{"formula": "SrTiO3", "sg": "R3c", "measured": "SrTiO3 (Pm-3m): volume 11.91 Å³/atom (diffraction)", "xc": "rigid-ion Morse (force field)", "remark": "doubtful", "volume [Å³/atom]": 12.1}
{"formula": "CaTiCu2", "sg": "P4/mmm", "xc": "MACE-MPA-0 (machine-learned potential)", "volume [Å³/atom]": 18.3}
{"formula": "Mo4RuAlN2", "sg": "P-6m2", "xc": "PBEsol", "volume [Å³/atom]": 12.4}
{"formula": "MgZnO2", "sg": "P-6m2", "xc": "r²SCAN", "volume [Å³/atom]": 11.2}
{"formula": "TaWTi2C4", "sg": "P3m1", "xc": "PET-OMat-S (machine-learned potential)", "volume [Å³/atom]": 10.9}
{"formula": "ordered Ba0.25Ca0.75Se", "sg": "P4/mmm", "case": "pressure: 2 GPa", "xc": "SG4", "volume [Å³/atom]": 27.1}
{"formula": "Co2AlGe", "sg": "P4/mmm", "xc": "SevenNet-0 (machine-learned potential)", "volume [Å³/atom]": 11.9}
{"formula": "Ir2PtCuAl4", "sg": "C222", "xc": "vdW-DF3-opt1", "volume [Å³/atom]": 13.8}
{"formula": "Fr2Tl3InCl6", "sg": "Amm2", "xc": "r2SCAN+rVV10", "volume [Å³/atom]": 35.9}
{"formula": "SrCa2Ag", "sg": "P4mm", "xc": "r2SCAN+SOC", "volume [Å³/atom]": 36.4}
{"formula": "Ti4Cr4CN3", "sg": "I4mm", "xc": "r2SCAN+rVV10", "volume [Å³/atom]": 10.4}
{"formula": "ordered MgS0.5Te0.5", "sg": "P3m1", "case": "pressure: 4 GPa", "xc": "r²SCAN", "volume [Å³/atom]": 25.7}